{"formula": "Ti3MoSi2Ge2", "sg": "Pmm2, No. 25", "xc": "SCAN+rVV10", "D(E) averaged from about 0.2 eV below to about 0.2 eV above E_F [states/eV per atom]": 0.471}
{"formula": "Mg2HfO4", "sg": "Fd-3m", "case": "at 8 GPa", "xc": "HSE06", "theoretical bandgap [eV]": 6.32}
{"formula": "PtNiB2", "sg": "Pmn2_1, No. 31", "case": "cell parameters taken from CoNiB2", "xc": "r2SCAN", "λ_ep": 0.498, "electronic MFP λ_e (T = 300 K) [nm]": 5.454}
{"formula": "ZrTiAg", "sg": "P4/mmm, No. 123", "xc": "optB86b-vdW", "average volume per atom [Å³/atom]": 18.9}
{"formula": "SiBiTe3", "sg": "P-31m, No. 162", "xc": "PET-OMAD-S+D3(BJ) (machine-learned potential)", "elastic stiffness constant C44 [GPa]": 20.80, "isotropic Poisson ratio (VRH)": 0.300}
{"formula": "Ga2Al5N7", "sg": "R3m, No. 160", "xc": "PBEsol", "compression modulus [GPa]": 197}
{"formula": "LaFAt2", "sg": "R3m, No. 160", "xc": "rVV10", "average volume per atom [Å³/atom]": 33.2}
{"formula": "OsRuFe2P8", "sg": "C2/m", "xc": "r²SCAN0", "theoretical bandgap [eV]": 2.36}
{"formula": "8H-zinc(II) sulfide", "case": "at 3 gigapascals", "xc": "HSE06", "theoretical minimum direct band gap [eV]": 3.563, "measured": "ZnS (8H, P63mc) at ambient pressure: band gap = 3.83 eV"}
{"formula": "Hf3NbPd8", "sg": "Immm", "xc": "PBEsol", "density ρ [g/cc]": 12.59, "mean nearest-neighbour (NN) spacing [angstrom]": 2.745, "lattice parameter a [angstrom]": 4.773, "unit cell dimension b [angstrom]": 8.557, "c-axis lattice parameter [angstrom]": 9.554, "average nearest-neighbor distance at the 12-coordinate Hf site [angstrom]": 2.891}
{"formula": "In2Se5S", "sg": "P1, No. 1", "case": "[001] axis strained uniaxially by -1%", "xc": "rVV10", "remark": "without LO-TO splitting", "maximum zone-center phonon frequency (no LO-TO splitting) [1/cm]": 270}
{"formula": "Ge3S5Se", "sg": "Cm", "xc": "TASK", "theoretical bandgap [eV]": 0.94}
{"formula": "CdSnBr6", "sg": "R-3", "xc": "SevenNet-l3i5 (machine-learned potential)", "lowest zone-center optical phonon frequency (negative if imaginary) [1/cm]": 27.69}
{"formula": "Ga2IClBr4", "sg": "P1", "xc": "rVV10", "E_f [eV/atom]": -0.99}
{"formula": "Ba2LiAgP2", "sg": "C2/m, No. 12", "xc": "SCAN0", "theoretical bandgap [eV]": 2.06}
{"formula": "PbSiP2", "sg": "I-42d", "xc": "r2SCAN", "remark": "without LO-TO splitting", "maximum zone-center phonon frequency (no LO-TO splitting) [1/cm]": 491}
{"formula": "SrPbWO6", "sg": "P312, No. 149", "xc": "r²SCAN+rVV10", "E_f [eV/atom]": -2.15}
{"formula": "WMoVC3", "sg": "P-6, No. 174", "xc": "r2SCAN", "density ρ [g/cc]": 10.15, "mean nearest-neighbour (NN) spacing [angstrom]": 2.157, "lattice parameter a [angstrom]": 4.988, "c-axis lattice parameter [angstrom]": 2.783, "average nearest-neighbor distance at the 6-coordinate V site [angstrom]": 2.146}
{"formula": "CdHf3N4", "sg": "Pm-3m, No. 221", "xc": "HSE12s", "D(E) averaged from about 0.2 eV below to about 0.2 eV above E_F [states/eV per atom]": 0.134, "polycrystalline shear modulus in the Voigt-Reuss-Hill approximation [GPa]": 155.3, "Young's modulus (Voigt–Reuss–Hill average) [GPa]": 389.1, "elastic stiffness constant C11 [GPa]": 480.8, "elastic stiffness constant C12 [GPa]": 152.5, "elastic stiffness constant C44 [GPa]": 149.7}
{"formula": "MnIrPtAu", "sg": "Pmmm, No. 47", "xc": "HSEsol", "D(E) averaged from about 0.4 eV below to about 0.4 eV above E_F [states/eV per atom]": 0.594, "maximum local spin moment [μB]": 4.324}
{"formula": "Y3Au2", "sg": "Cmmm", "xc": "HSE06", "theoretical bandgap [eV]": 0.00}
{"formula": "MgLaCuZn", "sg": "F-43m, No. 216", "xc": "rev-vdW-DF2", "D(E) averaged from about 0.2 eV below to about 0.2 eV above E_F [states/eV per atom]": 0.481, "average band velocity magnitude at E_F [10⁵ m/s]": 4.512}
{"formula": "CsCuS", "sg": "Cmcm, No. 63", "xc": "r²SCAN+D3(BJ)", "remark": "doubtful: it includes the strain energy of another functional's geometry", "E_f [eV/atom]": -0.90}
{"formula": "Sc2SrSnO6", "sg": "R3", "xc": "PBEsol", "lowest zone-center optical phonon frequency (negative if imaginary) [1/cm]": 114.5, "relative permittivity ε_r (electronic contribution, averaged over directions)": 4.500, "orientationally averaged refractive index in the long-wavelength limit": 2.121, "n_e − n_o": -0.075}
{"formula": "SrNa2SiTe4", "sg": "I-42m, No. 121", "xc": "PBEsol", "E_f [eV/atom]": -0.78}
{"formula": "potassium hexafluoroplumbate(IV)", "sg": "P-3m1, No. 164", "xc": "HSE06+BSE", "E_b^exc of the direct-exciton ground state [eV]": 2.808, "first bright exciton energy E_X [eV]": 3.389, "n(589 nm) with excitonic effects": 1.601}
{"formula": "Na2PbGeSe4", "sg": "Cm, No. 8", "case": "(010) biaxial strain, ε = +0.75%", "xc": "HSE06", "longest Ge bond length in the first coordination shell [angstrom]": 2.402}
{"formula": "Sc3GeSe2", "sg": "Immm, No. 71", "case": "+3% [100] uniaxial strain, lateral dimensions fixed", "xc": "HSE06", "D(E) averaged from about 0.2 eV below to about 0.2 eV above E_F [states/eV per atom]": 0.266, "strain-induced change in total energy [meV per atom]": 8.487, "uniaxial tensile stress (negative in compression) [GPa]": 4.283}
{"formula": "alpha-quartz germanium oxide", "case": "(0001) biaxial strain, ε = +1.5%", "xc": "LDA", "average volume per atom [Å³/atom]": 12.8, "measured": "unstrained GeO2 (P3121): volume = 13.54 Å³/atom (298 K, diffraction)"}
{"formula": "MgZn4S3Te2", "sg": "R3m, No. 160", "xc": "MACE-MPA-0 (machine-learned potential)", "remark": "without LO-TO splitting", "maximum zone-center phonon frequency (no LO-TO splitting) [1/cm]": 294}
{"formula": "ZrPdIn2", "sg": "P4/mmm, No. 123", "xc": "LDA", "D(E) averaged from about 0.2 eV below to about 0.2 eV above E_F [states/eV per atom]": 0.438, "average band velocity magnitude at E_F [10⁵ m/s]": 5.825}
{"formula": "CsNaTe", "sg": "P-6m2, No. 187", "xc": "vdW-DF-cx", "effective mass of electrons [m_e]": 0.23}